Experimentally, NaBr (Fm-3m) has a C12 of 10.01 GPa (300 K). With SCAN, we obtain for rock-salt NaBr [Fm-3m] an elastic constant C12 of 10.2 GPa and an elastic constant C13 of 10.2 GPa.